DFT results

When GaAl2As2P (Cm) (+3.6% uniaxial strain along [100], other dimensions held) is calculated with PBE, the electron effective mass is 0.09 m_e.
When InB₇P₅As₃ (#8) is calculated with PBEsol (remark: doubtful: it includes the strain energy of another functional's geometry), the formation energy is -0.09 eV/atom.
When GeSi2 (P-3m1) (+2.4% uniaxial strain along [1-100], other dimensions held) is calculated with PBEsol (remark: without LO-TO splitting), the highest zone-center phonon is 481 cm-1.
We ran MACE-MPA-0 (machine-learned potential) on PbTiO2Se (P4/mmm) and found that its formation energy is -1.68 eV/atom.
When rocksalt MgS (#225) (ε_biax = +2.25% in the (111) plane) is calculated with PBE+D3(BJ), the static dielectric constant is 15.6. In experiments on unstrained MgS (rock salt, Fm-3m), the static permittivity is 11.
When beta-CuCl (ε_biax = +1.5% in the (0001) plane) is calculated with GFN1-xTB (tight binding), the lowest optical phonon at the zone centre (negative if imaginary) is 50.21 cm⁻¹.
When Sr₂HfZrO₆ (#225) is calculated with GW (G0W0 from PBE), the calculated smallest direct gap is 5.100 eV.
We ran PBEsol on NaCl-type CeSb and found that its magnetic moment is 0.38 μB/atom. As measured, it has a saturation moment per atom of 1 μB (field-aligned paramagnetic phase above the 1/3 plateau, single crystal, SQUID magnetometry).
We ran PBE on In₂GaAl₃N₆ (#8) and found that its electron effective mass is 0.20 m_e.
When ordered SnS₁.₇₅Se₀.₂₅ (#160) (uniaxial strain ∥ [0001]: +2%) is calculated with revTPSS, the calculated band gap is 1.13 eV.
When SrBiSbO₆ (#149) (under 15 GPa pressure) is calculated with HSEsol, the calculated band gap is 3.49 eV.
We ran HSE06 on cristobalite-like GeSe2 (I-42d) and found that its calculated band gap is 2.01 eV. When GeSe2 (amorphous) is measured, the optical gap is 2.24 eV (298 K, approximate).
We ran AM05 on rutile HfO₂ and found that its calculated band gap is 3.88 eV. In experiments on HfO2 (amorphous), the band gap is 5.7 eV (electron energy loss spectroscopy).
We ran MACE-MPA-0 (machine-learned potential) on Li₅SbO (#216) (with the lattice vectors of Li₅BiO) and found that its lowest optical phonon at the zone centre (negative if imaginary) is -46.39 cm⁻¹.
We ran PBE on BaZrNi₁₀ (#191) (ε_biax = +1% in the (0001) plane) and found that its magnetic moment is 0.27 μB/atom.
We ran MACE-MPA-0 (machine-learned potential) on TiPtSi₂ (#123) and found that its lowest optical phonon at the zone centre (negative if imaginary) is 73.69 cm⁻¹.
When C (#227) is calculated with PBE, the Poisson's ratio (Hill average) is 0.074, the Vickers hardness (empirical estimate) is 78.07 GPa, the longitudinal speed of sound in a polycrystal is 17.93 km/s, the transverse speed of sound in a polycrystal is 12.16 km/s and the elastic Debye temperature is 2210 K. In the lab, it shows a Poisson's ratio of 0.07 (diamond, indenter), a Knoop hardness of 8820 kgf/mm² (diamond, 110 g load), a longitudinal speed of sound of 18.15 km/s (295 K, Voigt-Reuss-Hill average of measured elastic constants), a transverse speed of sound of 12.3 km/s (diamond, derived from measured elastic constants) and a Debye temperature of 2230 K (diamond, low-temperature value).
When ordered Ge₀.₈₁₂₅Si₀.₁₈₇₅ (#8) is calculated with GLLB-SC, the calculated band gap is 0.33 eV.
We ran PET-OMAD-S (machine-learned potential) on Cs₂TeCl₆ (#225) (with the lattice vectors of Rb₂TeCl₆) and found that its lowest optical phonon at the zone centre (negative if imaginary) is 49.41 cm⁻¹.
We ran r2SCAN on LiAg3Pd2H4 (Amm2) (+1% uniaxial strain along [100]) and found that its density of states within about 0.2 eV of the Fermi level is 0.110 states/eV per atom.
We ran PBE on In₄B₂P₃Sb₃ (#156) and found that its formation energy is 0.11 eV/atom.
When GaAlO₃ (#160) is calculated with HSE06@PBE, the calculated smallest direct gap is 4.684 eV. Experimentally, GaAlO3 (alloy, R-3c) has a band gap of 6.45 eV (film, XPS energy-loss onset).
We ran LDA on HfZrCrN₃ (#156) and found that its density of states within about 0.2 eV of the Fermi level is 0.344 states/eV per atom, its spin polarisation near the Fermi level is -0.97 % and its largest spin moment on one atom is 1.970 μB.
We ran MACE-MPA-0 (machine-learned potential) on ordered CoGe₀.₁₂₅Si₀.₈₇₅ (#146) (remark: without LO-TO splitting) and found that its highest zone-center phonon is 419 cm-1.
We ran SevenNet-0 (machine-learned potential) on Ta3V7Ge6 (P-62m) (+4.5% biaxial strain in the (10-10) plane) and found that its volume is 15.6 Å³/atom.
We ran SevenNet-0 (machine-learned potential) on Mn₃Fe₃Ni₂ (#99) and found that its lowest optical phonon at the zone centre (negative if imaginary) is 105.5 cm⁻¹.
When W₆PtAl (#115) is calculated with EAM (force field), the lowest optical phonon at the zone centre (negative if imaginary) is 72.73 cm⁻¹.
When MnP-type PtGe (#62) (ε_biax = +0.75% in the (001) plane) is calculated with PBE, the density of states within about 0.2 eV of the Fermi level is 0.241 states/eV per atom.
When Ga2AlBN4 (Pm) (-3% biaxial strain in the (001) plane, other dimensions held) is calculated with PBE, the electron effective mass is 0.37 m_e.
When HfTi7Si8 (Pm) is calculated with r2SCAN (remark: doubtful: it includes the strain energy of another functional's geometry), the formation energy is -0.79 eV/atom.
We ran HSE06@PBE on HfSnO₄ (#166) (under 10 GPa pressure) and found that its calculated band gap is 4.26 eV.
We ran r²SCAN+D3(BJ) on beta-InSe (#194) and found that its volume is 29.7 Å³/atom.